Calculated properties

rock-salt InTe, at a pressure of 2 GPa / PBEsol+D3 / computed band gap 0.00 eV; vs experiment: InTe (I4/mcm) at ambient pressure: band gap = 0.22 eV (polycrystal, optical absorption)
cubic O3SrTi, shear strain of +1.5% between the [110] and [001] directions / GW (G₀W₀@LDA) / computed band gap 3.35 eV; vs experiment: unstrained O3SrTi (perovskite, Pm-3m): band gap = 3.3 eV
γ-Ge3N4 / GLLB-SC / computed band gap 3.52 eV
Cu3Pt [Imm2], on the lattice of Ru3Pt / GGA-PBE / computed band gap 0.00 eV; vs experiment: unstrained Cu3Pt (disordered fcc (A1), Fm-3m): band gap = 0 eV (metallic, no gap)